DFT results

formula & space group & system & method & remark & result & expt. \\
\hline
rock-salt scandium mononitride & - & +3% biaxial strain parallel to (111) & r²SCAN & - & computed direct gap Eg,dir 1.237 eV & unstrained ScN (rock-salt, Fm-3m): smallest direct gap = 2.1 eV \\
Pd2PtFe & F-43m & - & r²SCAN & - & computed VBM–CBM gap 0.00 eV & - \\
Sc2Ge2Te5 & P-3m1 & +3% biaxial strain parallel to (0001) & rev-vdW-DF2 & - & atomic volume 29.6 A^3/atom & - \\
Sn4WS2Se8 & P3m1 & - & r²SCAN & doubtful: it includes the strain energy of another functional's geometry & formation enthalpy -0.36 eV per atom & - \\
NiFe2 & C2/m & -1% biaxial strain parallel to (001) & GGA-PBEsol & - & longest center-to-vertex distance in the Fe coordination polyhedron 2.554 Å; out-of-plane strain normal to (001) 1.077 % & - \\
ordered Zr0.5Hf0.5WSi2 & Pmm2 & pressure: 4 GPa & PET-OMat-S (machine-learned potential) & - & atomic volume 16.1 A^3/atom & - \\
ZnMg2O3 & P-3m1 & - & r²SCAN & - & length of lattice vector a 2.991 Å; unit-cell edge length c 14.61 Å; volumetric mass density 4.751 g/cc; average distance from each atom to its closest neighbor 2.105 Å; shortest O–neighbor distance in the first coordination shell 2.095 Å; longest center-to-vertex distance in the O coordination polyhedron 2.135 Å & - \\
ZrGeSi & F222 & - & r2SCAN+rVV10 & - & electronic DOS in a window of about ±0.2 eV centered on the Fermi energy 0.311 states/eV per atom & - \\
CrVHfN3 & P3m1 & pressure: 4.5 GPa & GGA-PBE & - & net magnetization 0.38 μB per atom & - \\
Ba3ZrTi2O9 & Amm2 & - & r²SCAN & - & length of lattice vector a 12.06 Å; b-axis lattice constant 5.834 Å; unit-cell edge length c 5.871 Å; volumetric mass density 5.972 g/cc; average distance from each atom to its closest neighbor 2.107 Å & - \\
ZrHf2CN2 & C2/m & ordered, space group C2/m & PET-OMat-S (machine-learned potential) & - & formation enthalpy -1.58 eV per atom & - \\
ordered Ba0.5Sr0.5TiO3 & P4/mmm & - & PET-OMAD-S (machine-learned potential) & - & atomic volume 12.2 A^3/atom & - \\
VMoGeSi3 & Amm2 & at 3 GPa & PET-OMAD-S (machine-learned potential) & - & atomic volume 13.1 A^3/atom & - \\
AlFeLa2O6 & R-3 & uniaxial [1-100] strain of +1.2% & GGA-PBEsol & doubtful: the cells may be in different spin or electronic states, so their differences needn't come from the stated change & atomic volume 11.5 A^3/atom & - \\
WNbCN & Pmm2 & sheared by +2.25% between the [001] and [010] axes & r²SCAN & - & computed VBM–CBM gap 0.00 eV & - \\
CdBeNBr & P3m1 & pressure: 5 GPa & GGA-PBEsol & - & computed VBM–CBM gap 0.66 eV & - \\
ReO3-type tungsten(VI) oxide & - & - & GGA-PBEsol & - & computed direct gap Eg,dir 1.615 eV & WO3 (P21/c): smallest direct gap = 3.5 eV (direct optical gap, photoelectrochemical) \\
LaMn3Si2 & P6/mmm & no spin & LDA & - & electronic DOS in a window of about ±0.4 eV centered on the Fermi energy 1.547 states/eV per atom; E − EFM (FM-initialized reference) 235.2 meV per Mn atom & - \\
AlVO4 & I41/a & - & r²SCAN & - & orientationally averaged effective hole mass (harmonic average) 1.491 m0 & - \\
rock-salt CdTe & Fm-3m & - & GGA-PBE & - & atomic volume 28.5 A^3/atom & CdTe (F-43m): volume = 34.01 Å³/atom (diffraction) \\
BAlAsBi & R3m & - & PBE+D3(BJ) & - & computed VBM–CBM gap 0.33 eV & - \\
CdZn3O4 & I-42m & - & TPSS & - & orientationally averaged effective hole mass (harmonic average) 0.203 m0 & - \\
ordered Sc0.5In0.5N & P3m1 & +2.4% biaxial strain parallel to (0001) & LDA & - & strain energy 8.478 meV/atom; mean in-plane normal stress in the tension-positive convention 3.278 GPa & - \\
lanthanum lutetium oxide & P3m1 & with the lattice vectors of LaScO3 & GGA-PBE & - & computed VBM–CBM gap 4.19 eV & unstrained LaLuO3 (perovskite, Pnma): optical gap = 5.6 eV \\
NiCoFe2 & Fm-3m & pressure: 3 GPa & GGA-PBEsol & - & atomic volume 11.0 A^3/atom & - \\
ordered SnPtS3.5Se0.5 & P3m1 & -2.25% biaxial strain parallel to (0001) & PET-OMAD-S+D3(BJ) (machine-learned potential) & doubtful: it relaxed to a cell whose proportions differ from the given one's by over 8% & strain energy 9.133 meV/atom; mean in-plane normal stress in the tension-positive convention -3.541 GPa & - \\
ordered Cd0.25Hg0.25Zn0.5S & P3m1 & -2% biaxial strain parallel to (0001) & HSE & - & computed VBM–CBM gap 1.63 eV & - \\
ordered Al0.625Ga0.375 & C2/m & - & GGA-PBEsol & - & atomic volume 16.8 A^3/atom & - \\
PtMn3 & P63/mmc & uniaxial [1-100] strain of +4.5% & WC & - & electronic density of states at the Fermi level N(EF) 0.504 states/eV per atom & - \\
AlBiO3 & R3m & +1.5% (0001) biaxial strain, out-of-plane dimension fixed & GGA-PBEsol & - & average distance from each atom to its closest neighbor 1.955 Å; shortest Bi–neighbor distance in the first coordination shell 2.261 Å; longest center-to-vertex distance in the Bi coordination polyhedron 2.261 Å & - \\
IrPt & P-3m1 & - & SCAN & - & electronic DOS in a window of about ±0.2 eV centered on the Fermi energy 1.167 states/eV per atom; ⟨vF⟩ 4.420 10⁵ m/s & - \\
alpha-Ti & P63/mmc & -1.6% biaxial strain in the (0001) plane & GGA-PBE & - & electronic DOS in a window of about ±0.2 eV centered on the Fermi energy 1.081 states/eV per atom; ⟨vF⟩ 2.699 10⁵ m/s; strain energy 5.849 meV/atom; mean in-plane normal stress in the tension-positive convention -3.386 GPa & - \\